{"formula": "PtCa8Ge15O40", "sg": "C2", "xc": "r2SCANh", "magnetic moment [μB/atom]": 0.0}
{"formula": "CsLiCdGeP4", "sg": "I-4", "xc": "r2SCAN+rVV10", "mass density [g/cc]": 3.61, "energy relative to the most stable decomposition products [meV/atom]": 60, "E_coh [eV per atom]": 3.13}
{"formula": "Pd13MgCa2Si2", "sg": "P4/mmm", "case": "(100) facet", "xc": "r²SCAN", "surface energy per unit area [J/m^2]": 1.5}
{"formula": "strontium zincate (SrZnO2)", "sg": "Pnma", "xc": "HSEsol", "computed smallest valence-to-conduction band separation at the same k-point [eV]": 3.92, "computed band gap in the presence of spin-orbit coupling [eV]": 3.91, "mass density [g/cc]": 5.76, "energy relative to the most stable decomposition products [meV/atom]": -10, "experiment": "SrZnO2 (Pnma): band gap = 3.95 eV (nanostructure, optical absorption edge)"}